DFT results

formula  symmetry  case  theory  volume [Å³/atom]  expt.
B27 TiSi  -  -3% axial strain in the [100] direction  MACE-MPA-0 (machine-learned potential)  14.6  -
Cu2AsBr  P3m1  -1.5% uniaxial strain along [11-20]  PBE  21.1  -
InGaZnO$_4$  R3m, no. 160  (0001) plane strained biaxially by +0.8%  PBE  12.2  -
Co  Fm-3m  -  PET-OMat-S (machine-learned potential)  10.9  volume = 11.13 Å³/atom (diffraction)
Ag2PdSn  Pm  -1.5% biaxial strain in the (100) plane  r2SCAN  17.7  -
Y$_3$TiO$_6$  P$\bar{6}$2m, no. 189  (0001) plane strained biaxially by +0.75%  MACE-MPA-0 (machine-learned potential)  17.8  -
ordered Sn$_{0.5}$Ge$_{2.5}$N$_4$  F$\bar{4}$3m, no. 216  +1.6% axial strain in the [001] direction  PET-MAD-S 1.6 (machine-learned potential)  10.5  -
ZrW3Si4  Cmc21  -  r2SCAN  14.9  -